At the DFT (PBE) level, a Ge$_{As}$ center (site 1 of 4) in monoclinic Ga$_3$PAs$_2$ (Cm) (1 of 8 replaced) (remark: doubtful: it includes the strain energy of another functional's geometry) shows a substitution energy E$_{sub}$ of 1.2 eV.
According to PBE0@PBE, the (11-20) surface of MgZnO2 (P3m1) (8.2 Å film) has a theoretical VBM–CBM gap of 4.7 eV. When MgZnO2 (alloy, P63mc) is measured, the band gap is 4.5 eV (film).
At the HSE06@PBE level, the (100) surface of CaCdF4 (C2/m) (12.5 Å film) shows a theoretical VBM–CBM gap of 6.5 eV.
At the PET-OMat-S (machine-learned potential) level, a two-dimensional crystal of 1T-cobalt ditelluride (layer count 1) (remark: doubtful: it includes the strain energy of another functional's geometry) shows a formation energy from the elements of -0.2 eV atom⁻¹.
According to r2SCAN meta-GGA, orthorhombic TaVTi$_2$O$_8$ (Immm) has a maximum local spin moment of 1.721 Bohr magnetons.
At the PET-MAD-S 1.6 (machine-learned potential) level, monoclinic Pt$_4$Pd (C2/m) shows a compression modulus of 204 GPa.
At the PET-OMat-S (machine-learned potential) level, the (110) tetragonal TiTaC$_2$ surface (P4/mmm) (thickness t = 13.3 Å) shows a surface energy γ of 1.4 J m⁻².
According to DFT (PBEsol), tetragonal ordered Mg$_{0.8}$Zn$_{0.2}$O (I4/mmm) has a C13 of 104.9 GPa, a C33 of 291.0 GPa and a C44 of 129.8 GPa.
According to DFT-LDA, an As$_{Se}$ center (site 1 of 2) in trigonal Mo$_2$S$_2$SeTe (P3m1) (1 of 6 replaced) has a theoretical HOMO-LUMO energy gap ΔE$_{HL}$ of 0.000 eV.
According to PBE+D3(BJ), an In$_{Ge}$ center in cubic KAgGeF$_6$ (F$\bar{4}$3m) (1 of 4 replaced) has a net spin magnetisation per cell of 1 Bohr magnetons and a maximum local spin moment of 0.243 Bohr magnetons.
At the DFT (PBEsol) level, a neutral C$_{i}$ center in hexagonal Ge$_3$C (P6$_3$mc) (32-atom host supercell, Ge-rich regime) shows an E$_f$ of 0.4 eV.
According to r2SCAN+rVV10, GeCr2SiTe6 (R3) (remark: doubtful: it includes the strain energy of another functional's geometry) has a formation energy from the elements of -0.3 eV atom⁻¹.
According to MACE-MPA-0 (machine-learned potential), orthorhombic RhCo (Amm2) has a formation energy from the elements of 0.1 eV atom⁻¹.
According to PBE+D3(BJ), Hg2Al3InTe8 (C2) has a theoretical VBM–CBM gap of 0.9 eV.
According to PET-OMat-S (machine-learned potential), the (10$\bar{1}$1) trigonal Hf$_2$N$_2$Se surface (P$\bar{3}$m1) (thickness t = 8.4 Å) has a surface energy γ of 1.7 J m⁻².
According to PET-OMat-S (machine-learned potential), a B$_{Si}$ center (next to 4 Si) in cubic Si$_5$C$_3$ (P$\bar{4}$3m) (1 of 20 replaced) has a substitution energy E$_{sub}$ of -1.7 eV.